According to r2SCAN meta-GGA, substitutional As on the vanadium site (As_V) in α-vanadia (No. 59) (1/8 substitution) (remark: doubtful) has a cell parameter along the c axis of 4.343 Å and a volumetric strain based on volume per atom of -1.285 %.
According to r2SCAN meta-GGA, Er2Ru3AuSn2 (P-4m2) has a magnetic moment of 0.77 μB per atom.
At the r2SCAN meta-GGA level, the (10-10) surface plane of diindium sulfide (No. 157) (22.8 Å thick) shows a mean nearest-neighbor separation of 2.697 Å, a film thickness (nucleus to nucleus) of 22.17 Å and a smallest interatomic separation of 2.587 Å.
At the r2SCAN meta-GGA level, the (10-10) surface of hcp Ba (P63/mmc) (15.0 Å film) shows an electron work function of 2.29 eV. When Ba (Im-3m) is measured, the work function is 2.5 eV (approximate value, photoelectric).
At the HSE06 hybrid DFT level, substitutional Rh on the Zr site (RhZr) in cubic BZO (No. 221) (1/7 substitution) shows a calculated widest gap in the density of states around EF of 2.320 eV, a calculated energy separation between the highest filled and lowest empty states of 1.645 eV, a total magnetic moment per cell of 1 μB and a maximum spin magnetic moment on a single atom of 0.728 μB. Experiment gives undoped BaZrO3 (Pm-3m) a band gap of 5.02 eV (powder, diffuse reflectance).
According to r2SCAN meta-GGA, a neutral Ti monovacancy (VTi) (next to 6 Ga, 2 Ti and 4 Zn) in Ti5Zn2Ga5 (No. 12) (supercell size: 36 atoms, reference: pure elements) has a formation energy of 2.19 eV.
According to PET-OMAD-S (machine-learned potential), neutral antisite Ta on the Hf sublattice (TaHf) (site 3 of 4) in Hf4TaSSe9 (No. 1) (supercell size: 30 atoms, reference: pure elements) (remark: doubtful: it includes the strain energy of another functional's geometry) has a formation energy of 1.80 eV.
According to DD-RSH-CAM, substitutional Cs on the Rb site (CsRb) in Rb2SeF4Br2 (No. 139) (1/8 substitution) has a calculated widest gap in the density of states around EF of 4.072 eV and a calculated energy separation between the highest filled and lowest empty states of 4.072 eV.
At the DFT-LDA level, the (010) surface of MnFe4PtNi2 (Cm) (4.1 Å film) shows a N(E) within ~0.2 eV of EF of 1.067 states/eV per atom, an electron spin polarization in an energy window around EF of -42.14 % and a maximum spin magnetic moment on a single atom of 4.095 μB.
According to vdW-DF2, substitutional Al on the Si site (AlSi) in dipalladium silicide (No. 129) (1/8 substitution) has a N(E) within ~0.4 eV of EF of 0.162 states/eV per atom.
At the HSE06 hybrid DFT level, a thin (0001)-oriented layer of Sc3Zr (thickness ~8 Å, Hf replacing the outermost Sc atoms) shows an electron work function of 4.38 eV.
According to WC, the (001) surface of Pb3S2I2 (C2/m) (16.2 Å film) has a valence band maximum below the vacuum level of 5.51 eV.